DFT results

Te8O (C2, #5) was studied in DFT (PBEsol) (remark: without LO-TO splitting), where its highest optical phonon frequency at Γ equals 426 cm-1.

Within MACE-MPA-0 (machine-learned potential), In4P2AsSb (P-4m2, #115) (biaxial ε_∥ = -0.75%, (001) plane) (remark: without LO-TO splitting) is found to have a highest optical phonon frequency at Γ of 301 cm-1.

HgBa2CuO4 (P4/mmm, #123) was studied in r2SCAN meta-GGA (remark: without LO-TO splitting), where its highest optical phonon frequency at Γ equals 619 cm-1.

Within PET-OMAD-S (machine-learned potential), CaCo2Se4 (Fd-3m) (remark: without LO-TO splitting) is found to have a highest optical phonon frequency at Γ of 281 cm-1.

YNb3C3 (P-6m2, #187) was studied in PET-OMAD-S (machine-learned potential) (remark: doubtful: it relaxed to a cell whose proportions differ from the given one's by over 8%; without LO-TO splitting), where its highest optical phonon frequency at Γ equals 631 cm-1.

When CrN (Fm-3m) is measured, the highest zone-centre phonon is 403 cm⁻¹ (film, 300 K, far-infrared ellipsometry). CrN (P-6m2, #187) was studied in DFT (PBEsol) (remark: without LO-TO splitting), where its highest optical phonon frequency at Γ equals 605 cm-1.

In the lab, NbAs (I41md) shows a highest zone-centre phonon of 268 cm⁻¹ (at room temperature, by Raman spectroscopy, on a single crystal). Within DFT (PBE), NbAs (I4_1md, #109) (remark: without LO-TO splitting) is found to have a highest optical phonon frequency at Γ of 261 cm-1.

A sheet of WMoSe4 (+2% biaxial strain in its plane) was studied in DFT (PBEsol) (remark: without LO-TO splitting), where its highest optical phonon frequency at Γ equals 337 cm-1.

MoSeTe (R3m, #160) was studied in PBE+D3(BJ) (remark: without LO-TO splitting), where its highest optical phonon frequency at Γ equals 318 cm-1.

Within DFT (PBEsol), YGaN2 (P3m1) (-1.2% biaxial strain in the (0001) plane) (remark: without LO-TO splitting) is found to have a highest optical phonon frequency at Γ of 641 cm-1.

In experiments on AlN (F-43m), the highest zone-centre phonon is 646 cm⁻¹ (film, infrared spectroscopic ellipsometry). Within MEAM (force field), AlN (Fm-3m, #225) (biaxial ε_∥ = +1.6%, (111) plane) (remark: without LO-TO splitting) is found to have a highest optical phonon frequency at Γ of 412 cm-1.

ScLuO3 (R32) was studied in MACE-MPA-0+D3(BJ) (machine-learned potential) (remark: without LO-TO splitting), where its highest optical phonon frequency at Γ equals 616 cm-1.

SnGeSi4 (Cm) was studied in MACE-MPA-0 (machine-learned potential) (remark: without LO-TO splitting), where its highest optical phonon frequency at Γ equals 415 cm-1.

RhIrO4 (Cmmm, #65) (under 4 GPa) was studied in DFT (PBEsol) (remark: without LO-TO splitting), where its highest optical phonon frequency at Γ equals 771 cm-1.

Within PET-MAD-S 1.6 (machine-learned potential), NaBiSeTe (R3m) (remark: without LO-TO splitting) is found to have a highest optical phonon frequency at Γ of 152 cm-1.

4H-Cu (P63/mmc) was studied in AM05 (remark: without LO-TO splitting), where its highest optical phonon frequency at Γ equals 282 cm-1.

ScBN2 (R-3m, #166) was studied in DFT (PBE) (remark: without LO-TO splitting), where its highest optical phonon frequency at Γ equals 723 cm-1.

Y2ScAlO6 (P-6m2, #187) (under 3 GPa) was studied in DFT (PBEsol) (remark: without LO-TO splitting), where its highest optical phonon frequency at Γ equals 842 cm-1.

In the lab, unstrained Mg2SiO4 (spinel, Fd-3m) shows a highest zone-centre phonon of 837 cm⁻¹ (powder, micro-Raman). Within DFT (PBE), Mg2SiO4 (Fd-3m) (+1.8% shear strain between [001] and [110]) (remark: without LO-TO splitting) is found to have a highest optical phonon frequency at Γ of 793 cm-1.

Within DFT (PBEsol), InBGaAl2P5 (R3m, #160) (remark: without LO-TO splitting) is found to have a highest optical phonon frequency at Γ of 705 cm-1.

In3GaTe2Se2 (P3m1, #156) (-3% [1-100] uniaxial strain) was studied in r²SCAN+rVV10 (remark: without LO-TO splitting), where its highest optical phonon frequency at Γ equals 255 cm-1.

Within DFT (PBEsol), ScBi2AlO6 (R3, #146) (remark: without LO-TO splitting) is found to have a highest optical phonon frequency at Γ of 589 cm-1.

HfSiTe (P4/nmm, #129) was studied in PBE+D3(BJ) (remark: without LO-TO splitting), where its highest optical phonon frequency at Γ equals 326 cm-1.

Al3PAs2 (Imm2, #44) was studied in GFN1-xTB (tight binding) (remark: without LO-TO splitting), where its highest optical phonon frequency at Γ equals 404 cm-1.